Computed values

vdW-DF-C09 predicts that a neutral Zr vacancy (site 1 of 2) in Zr4TiC5 (C2/m) (30-atom cell) has an electronic DOS in a window of about ±0.4 eV centered on the Fermi energy of 0.297 states/eV per atom.

PET-OMat-S (machine-learned potential) predicts that BaSrTi2O6 (Fm-3m) has an atomic volume of 12.7 Å³ per atom.

r2SCAN gives the point defect As_Si (site 2 of 5) in CSi5 (P3m1) (1 in 20) an electronic DOS in a window of about ±0.4 eV centered on the Fermi energy of 0.136 states/eV per atom.

optB88-vdW predicts that TaSiC2 (P3m1) has an electronic DOS in a window of about ±0.4 eV centered on the Fermi energy of 0.246 states/eV per atom.

PBEsol predicts that the point defect Hf_Nb (site 2 of 3) in ordered NbAs0.25P0.75 (C2) (25% Hf) has an electronic DOS in a window of about ±0.4 eV centered on the Fermi energy of 0.452 states/eV per atom.

r2SCAN+D3(BJ) predicts that a sheet of SnZnSe2 (R3m) (2 layers) (remark: doubtful) has an E_vac − E_VBM of 6.47 eV.

WC gives the (010) surface plane of Pb2O3 (P21/c) (11.5 Å film) (remark: doubtful: it includes the strain energy of another functional's geometry) a γ_surf of 0.66 J/m².

MACE-MPA-0 (machine-learned potential) gives the (010) surface plane of PdAuSn8 (C222) (5.9 Å film) a γ_surf of 0.34 J/m².

r2SCAN predicts that the point defect Vac_Se⁰ (site 1 of 3) in Sn4Ge2Se3Te3 (Pm) (24-atom cell, from the pure elements) has a formation energy of 2.35 eV.

r2SCAN+D3(BJ)-ATM predicts that RuSi (P212121) (under +1.5% of biaxial strain in the (001) plane) has a calculated gap between the highest occupied and lowest unoccupied levels of 0.185 eV.

r2SCAN gives Mg2ZnCd3O6 (Cm) an electron effective mass of 0.21 m₀.

LDA predicts that the (010) surface plane of Na3In2CoO6 (C2/m) (9.4 Å film) has an electron affinity (EA) of 3.58 eV.

PW91 predicts that the point defect In_Zn⁰ in a sheet of ZnIn2S4 (28-atom cell) (remark: doubtful) has an E_vac − E_F of 5.75 eV.

PBEsol predicts that the (111) surface plane of L12 PtNi3 (6.3 Å film) (remark: doubtful) has a magnetization M of 0.69 μB/atom.

PET-OMat-S (machine-learned potential) predicts that ordered Cs2Sb1.5As1.5 (Cm) has a formation energy of -0.40 eV per atom.

BLYP gives the (010) surface plane of SiGe2N4 (P21/m) (7.6 Å film) an E_vac − E_VBM of 5.68 eV.

rev-vdW-DF2 predicts that a sheet of beta-CdH2O2 (3 layers) has an E_vac − E_VBM of 4.49 eV.

HSE06 gives a (311) film of Sr (about 8 Å thick) (remark: doubtful: this k-mesh is coarse for a metal) an E_vac − E_F of 2.47 eV.

PBE predicts that the (010) surface plane of ScGaAlN3 (Imm2) (4.4 Å film) has an electron affinity (EA) of 2.58 eV.

r2SCAN predicts that the (010) surface plane of HfTa2NbC4 (C2/m) (7.9 Å film) has a γ_surf of 3.52 J/m².

r2SCAN predicts that the point defect Ni_As⁰ in nickeline (NiAs) (32-atom cell) has an electronic DOS in a window of about ±0.4 eV centered on the Fermi energy of 0.578 states/eV per atom.

PBEsol gives the point defect Ru_Co⁰ in Mo2RuCo (P4/mmm) (32-atom cell, from the pure elements) a formation energy of 0.07 eV.

MACE-MPA-0 (machine-learned potential) predicts that ordered W0.5Mo0.5N (P3m1) has a lowest zone-center optical phonon frequency (negative if imaginary) of 82.77 cm^-1.

PW91 gives S substituting for N (next to 1 Al and 4 Sc) in ScAl2N3 (P-3m1) (1 in 18) (remark: doubtful: the moment doesn't fit the electron count, so bands are partly filled on this k-mesh) a total magnetic moment per cell of 0.750 μ_B and a maximum local spin moment of 0.094 μ_B.

PBEsol gives the (001) surface plane of CoNi (Fd-3m) (5.2 Å film) an electronic DOS in a window of about ±0.2 eV centered on the Fermi energy of 1.440 states/eV per atom, a near-E_F spin polarization of -74.42 % and a maximum local spin moment of 1.913 μ_B.

HSE06@PBE predicts that the (010) surface plane of Ga2GeSiO7 (Cm) (12.2 Å film) has an E_vac − E_VBM of 8.57 eV.

LAK predicts that the point defect Vac_Ru⁰ in orthorhombic RuB2 (24-atom cell) has an electronic DOS in a window of about ±0.4 eV centered on the Fermi energy of 0.231 states/eV per atom.

mBJ gives the point defect Pb_Bi in LiBiSn2O6 (R3) (1 in 4) a total magnetic moment per cell of 1 μ_B and a maximum local spin moment of 0.183 μ_B.

PBE gives the (100) surface of SnO2 (P42/nmc) (10.8 Å film) an E_vac − E_VBM of 6.66 eV. Measurements on SnO2 (rutile, P42/mnm) find an ionisation energy of 8.5 eV.

WC predicts that ZrSnGe2O8 (C222) has a calculated band gap of 2.07 eV.

HSEsol gives ordered Mg0.5Zn0.5O (C2/m) a calculated minimum direct energy gap of 4.239 eV. In experiments on Mg0.5Zn0.5O (alloy, P63mc), the band gap is 4.5 eV (film).

PBEsol predicts that the (100) surface plane of ordered Mg0.8Zn0.2O (C2/m) (4.3 Å film) has a γ_surf of 3.02 J/m².